First-principles data

r²SCAN+D3(BJ) run on C14H4Br10 (space group P-1), external pressure of 2 GPa finished: hole effective mass (harmonic mean over directions) = 1.993 m_e
r2SCAN run on Pb2Mg6Se7S (space group Cm) finished: effective mass of electrons = 0.31 m_e
HSE06 run on SrVF6 (space group R-3m), spins alternating (10-11) planes finished: maximum local spin moment = 0.958 μ_B
r2SCAN run on Mn3FeCo2Ni6 (space group Pmm2), (001) in-plane biaxial strain of +1% (remark: doubtful: it relaxed to a cell whose proportions differ from the given one's by over 8%) finished: mean density of states in a window of roughly ±0.4 eV centred on E_F = 0.578 states/eV per atom, spin polarization near the Fermi level = -49.39 %, maximum local spin moment = 3.656 μ_B, energy difference ΔE with respect to the unstrained lattice = 2.357 meV atom⁻¹, average in-plane stress (σ_xx + σ_yy)/2 (tensile > 0) = 3.153 GPa
DSH run on Li4WO5 (space group I4) finished: calculated minimum direct energy gap = 6.475 eV; vs measured: Li4WO5 (P-1): optical gap 4.12 eV (powder, absorption onset in UV-Vis diffuse reflectance)
r²SCAN+rVV10 run on C10H8Br2F2N2Pt (space group P-1), external pressure of 0.5 GPa finished: atomic volume = 11.6 Å3/atom
PBEsol run on CoPdCu (space group Imm2) finished: mean density of states in a window of roughly ±0.2 eV centred on E_F = 1.206 states/eV per atom, average Fermi velocity = 2.406 10⁵ m/s, spin polarization near the Fermi level = -76.15 %, maximum local spin moment = 1.805 μ_B
SevenNet-0 (machine-learned potential) run on SnGe2 (space group C2221) finished: Voigt–Reuss–Hill shear modulus = 7.55 GPa, Young's modulus (Voigt–Reuss–Hill average) = 21.44 GPa, VRH Poisson's ratio = 0.420, empirically predicted hardness H_V = 1.139 GPa, aggregate compressional wave velocity V_P = 3.010 km s⁻¹, speed of sound (shear waves, polycrystal) = 1.115 km s⁻¹
r2SCAN run on K4CuAgSbBi (space group Cm), +1.5% uniaxial strain along [001], other dimensions held finished: average nearest-neighbor distance ⟨d_NN⟩ = 3.072 Å, minimum first-shell distance around Ag = 2.694 Å, first-shell Ag bond distance (max.) = 3.369 Å
r2SCAN run on FePtCu (space group Imm2), spins up-up-down finished: calculated energy gap = 0.00 eV
r2SCAN run on Pb3Ge7 (space group I-4m2), cell parameters taken from Sn3Ge7 finished: average nearest-neighbor distance ⟨d_NN⟩ = 2.545 Å, average of the 4 shortest interatomic distances from the Pb site = 2.806 Å
PET-OMat-S (machine-learned potential) run on Ni5Si3 (space group Cmmm) finished: bulk modulus = 200 GPa
r²SCAN+D3(BJ)-ATM run on C2H6N4Se2 (space group P21/c), at 4.5 GPa finished: calculated minimum direct energy gap = 1.198 eV
MACE-MPA-0 (machine-learned potential) run on Sr2In6Cd (space group P-3m1) finished: lowest q = 0 optical phonon frequency ν_opt (minus sign if imaginary) = 27.18 cm⁻¹
HSE06+D3 run on Ge2S3H2 (space group R-3), (0001) in-plane biaxial strain of +1.5%, no out-of-plane cell relaxation finished: calculated energy gap = 3.74 eV
PBEsol run on Y2Hf3ZrRh6 (space group I4mm) finished: E_f = -0.84 eV per atom
r2SCAN run on AgNiAl2 (space group Pmma) finished: ρ = 6.427 g/cm3, average nearest-neighbor distance ⟨d_NN⟩ = 2.523 Å, a-axis length = 4.207 Å, unit-cell edge length b = 2.773 Å, lattice constant c = 9.769 Å, average of the 14 shortest interatomic distances from the Ag site = 2.998 Å
BEEF-vdW run on LaFeSe3 (space group Pnma), moments aligned ferromagnetically finished: mean density of states in a window of roughly ±0.4 eV centred on E_F = 0.694 states/eV per atom, spin polarization near the Fermi level = -49.98 %, maximum local spin moment = 2.977 μ_B
SevenNet-l3i5 (machine-learned potential) run on Sn4C2TeSe (space group P-6m2) (remark: doubtful: it relaxed to a cell whose proportions differ from the given one's by over 8%) finished: elastic tensor component C44 = 8.14 GPa, VRH Poisson's ratio = 0.382, aggregate compressional wave velocity V_P = 3.095 km s⁻¹, speed of sound (shear waves, polycrystal) = 1.355 km s⁻¹, Debye temperature from elastic constants = 164.6 K
rev-vdW-DF2 run on ε-MoO3 finished: onset of the high-absorption region (α ≥ 10/μm) = 2.921 eV, reflectance at 589 nm = 23.38 %, refractive index n (λ = 589 nm) = 2.873, absorption index k at 589 nm = 0.000, refractive index n (λ = 193 nm) = 1.832, absorption index k at 193 nm = 0.951; vs measured: MoO3 (Pnma): refractive index 2.3
LAK run on BaSrSb2O6 (space group Cm) finished: optical transition energy (median) = 6.840 eV
r2SCAN run on HfSn2ZrS8 (space group C2/m) finished: atomic volume = 23.7 Å3/atom
HSE06 run on LaZnIn (space group P63mc) (remark: doubtful: it includes the strain energy of another functional's geometry) finished: E_f = -0.60 eV per atom
r2SCAN run on SrBi2O6 (space group P-31m), at 5 GPa finished: effective mass of electrons = 0.40 m_e
r2SCAN run on MoIr5Si4 (space group P4/mmm) finished: lowest q = 0 optical phonon frequency ν_opt (minus sign if imaginary) = -38.32 cm⁻¹
r2SCAN run on C4H9N5 (space group C2/c), (001) in-plane biaxial strain of -1% finished: calculated energy gap = 5.66 eV
r2SCAN run on Sr5Bi2OSe (space group P4/mmm) finished: average nearest-neighbor distance ⟨d_NN⟩ = 2.968 Å, a-axis length = 4.937 Å, lattice constant c = 11.91 Å, average Sr-site bond length (first coordination sphere) = 3.049 Å
r²SCAN+rVV10 run on Nb3Se2Te4 (space group P-6m2) finished: mean density of states in a window of roughly ±0.2 eV centred on E_F = 0.997 states/eV per atom
rVV10 run on InBiSe2 (space group R3m), +1.5% [1-100] uniaxial strain (remark: doubtful: the gap is so narrow that the bands may be inverted) finished: hole effective mass (harmonic mean over directions) = 0.121 m_e
HSE06 run on K2InGaTe4 (space group I-4), ordering with I-4 symmetry, 100% of pairs unlike finished: atomic volume = 39.2 Å3/atom
LDA run on NaCl-type HgSe, external pressure of 6 GPa finished: mean density of states in a window of roughly ±0.2 eV centred on E_F = 0.495 states/eV per atom, average Fermi velocity = 7.421 10⁵ m/s
PBEsol run on Ti2MoSiGe5 (space group C2) finished: atomic volume = 14.9 Å3/atom